Computed values

Bi4Si3O12 (space group I-43d), Cr substituting for Si, 1 in 6 by PBE0 → calculated largest spacing between adjacent energy levels near the Fermi level 4.412 eV, calculated E_gap (HOMO-LUMO) 4.412 eV, M_tot per cell 2 μB, maximum spin magnetic moment on a single atom 1.848 μB [measured: undoped Bi4Si3O12 (I-43d): optical gap 4.35 eV (single crystal, transmission cut-off wavelength)]
ScTiPd₆ (space group P4/mmm), neutral antisite Pd on the Ti sublattice, 32-atom supercell, referenced to the pure elements by r2SCAN meta-GGA (remark: doubtful) → defect formation energy 2.94 eV
L12 VRh₃, In substitutional on vanadium, substituted fraction x = 1/8 by vdW-DF-cx → near-Fermi-level density of states (DOS, window half-width ≈ 0.4 eV) 0.782 states/eV per atom
AlSnS2 (space group I4/mcm), (100) surface, 3.9 Å film by DFT (PBEsol) → work function 4.96 eV
BaHfN₂ (space group P4/nmm), Ge substitutional on N (6-fold site), substituted fraction x = 1/16 by optB88-vdW (remark: doubtful: the moment doesn't fit the electron count, so bands are partly filled on this k-mesh) → M_tot per cell 0.556 μB, maximum spin magnetic moment on a single atom 0.310 μB
CaAu₂GaAl (space group P4/nmm), neutral Au vacancy defect (4-fold site), 30-atom supercell by AM05 → near-Fermi-level density of states (DOS, window half-width ≈ 0.4 eV) 0.438 states/eV per atom
CaSn₂Br₆ (space group C2/m), Ag substitutional on Sn, substituted fraction x = 1/6 by rVV10 → lattice parameter along the a axis 14.43 Å, lattice parameter b 4.253 Å, c 9.675 Å, mean distance between the dopant and its 6 nearest neighbours 2.942 Å, ΔV_atom/V_atom -3.511 %
GdFeO3-type LaTiO₃, Bi substitutional on Ti, substituted fraction x = 1/8 by DFT (PBEsol) → energy of substitution 7.12 eV
CrP2 (space group C2/m), (100) surface, 10.6 Å film by HSE03 (remark: doubtful: it includes the strain energy of another functional's geometry) → surface energy 1.69 J/m²
Ti6CrMn3Ir2 (space group Amm2) by PET-OMat-S (machine-learned potential) → enthalpy of formation -0.53 eV atom⁻¹
Sr₂CuO₃ (space group Immm), Bi substitutional on Cu, substituted fraction x = 1/5 by HSE06 hybrid DFT (remark: doubtful: the average over energy may be far from the value at the Fermi level itself, and can even change the other way) → near-Fermi-level density of states (DOS, window half-width ≈ 0.4 eV) 0.103 states/eV per atom
Cd₂Hg₂STe₃ (space group Cm) by DFT (PBEsol) → enthalpy of formation -0.27 eV atom⁻¹
PbO2 (space group Pnma), (001) surface, 14.1 Å film by DFT-LDA (remark: doubtful: the cells may differ in a second way, such as a distortion that only some of them made, so their differences needn't come from the stated change) → CBM depth below vacuum 8.06 eV
2H-BaNiO₃ by vdW-DF2 (remark: doubtful: it includes the strain energy of another functional's geometry) → enthalpy of formation -1.97 eV atom⁻¹
La₂Cu₄ZnSi₃ (space group C222) by r2SCAN meta-GGA → near-Fermi-level density of states (DOS, window half-width ≈ 0.4 eV) 0.402 states/eV per atom
LaScO₃(11-20) surface (space group P-6m2), 8.9 Å thick film by HSE06 hybrid DFT → CBM depth below vacuum 3.89 eV